Calculated properties

LiCuCo2O4 (C2/m) by PBEsol => calculated minimum vertical band gap 0.595 eV
tin tetrachloride (SnCl$_{4}$) (P2/c) by rev-vdW-DF2 => electron effective mass m* 0.63 m₀
hexagonal La2O2S (P-3m1), +6.75% shear strain between [11-20] and [1-100] by PBE => lowest zone-centre optic mode frequency (negative when imaginary) 96.16 cm⁻¹, mean high-frequency relative permittivity 5.253, long-wavelength index of refraction (isotropic average) 2.292; vs experiment: unstrained La2O2S (P-3m1): electronic permittivity = 4.67; unstrained La2O2S (hexagonal, P-3m1): refractive index = 2.2 (single crystal)
TaNi$_{3}$Cu$_{3}$Ga (Pmmm), -0.8% uniaxial strain along [100] by PBEsol => density of states N(E) averaged over approximately E$_{F}$ ± 0.2 eV 0.985 states/eV per atom, strain-induced change in total energy 0.216 meV per atom